Calculations on Be3N2 (triberyllium dinitride) (P63/mmc, No. 194) (-1.5% (0001) biaxial strain) with optB88-vdW yield a mean atomic volume of 6.7 Å^3/atom. When unstrained Be3N2 (Ia-3) is measured, the volume is 6.75 Å³/atom (diffraction).
Calculations on Mg4S2I3Br (Cm, No. 8) with HSE06+D3(BJ) yield a mean atomic volume of 24.5 Å^3/atom.
Calculations on intermetallic TaTiAl6 (Cmme, No. 67) (pressure: 8 GPa) with DFT (PBEsol) yield a mean atomic volume of 14.7 Å^3/atom.
With r2SCAN+D3(BJ), we obtain for Ge3TeS3Se2 (P3m1, No. 156) a mean atomic volume of 21.9 Å^3/atom.
With r2SCAN-L, we obtain for intermetallic Y2NiZn (P4/mmm, No. 123) a mean atomic volume of 20.8 Å^3/atom.
With DFT (PBEsol), we obtain for intermetallic PtCu4In (P-6m2, No. 187) a mean atomic volume of 13.7 Å^3/atom.
With MACE-MPA-0 (machine-learned potential), we obtain for Ni2SiGe (Fm-3m, No. 225) a mean atomic volume of 12.2 Å^3/atom.
With DFT (PBEsol), we obtain for InAl4PAs4 (Imm2, No. 44) a mean atomic volume of 23.4 Å^3/atom.
Calculations on TaTe2 (P-6m2) with rev-vdW-DF2 yield a mean atomic volume of 26.7 Å^3/atom. Experiment gives TaTe2 (C2/m) a volume of 26.32 Å³/atom (diffraction).
With DFT (r2SCAN), we obtain for the titanium aluminum gallium nitride Ti6AlGa2N3 (C2/c, No. 15) a mean atomic volume of 13.0 Å^3/atom.
With WC, we obtain for Pt2MnGa (Fm-3m) a mean atomic volume of 14.6 Å^3/atom.
With DFT (PBEsol), we obtain for Zn2STe (I-42d, No. 122) a mean atomic volume of 23.2 Å^3/atom.
Calculations on the barium strontium mercury antimonide BaSrHg2Sb2 (P-3m1, No. 164) (pressure: 4 GPa) with PET-OMAD-S (machine-learned potential) yield a mean atomic volume of 27.7 Å^3/atom.
With rev-vdW-DF2, we obtain for 3R-Nb2CS2 (+1.6% [11-20] uniaxial strain) a mean atomic volume of 15.9 Å^3/atom. In the lab, unstrained Nb2CS2 (R-3m) shows a volume of 15.76 Å³/atom (diffraction).
Calculations on the titanium vanadium oxide TiVO3 (Pm-3m, No. 221) with DFT (r2SCAN) (remark: not the ground state) yield a mean atomic volume of 11.1 Å^3/atom.
Calculations on intermetallic Ta5Mn4Ni (P4/mmm, No. 123) with hybrid DFT (HSE06) yield a mean atomic volume of 14.2 Å^3/atom.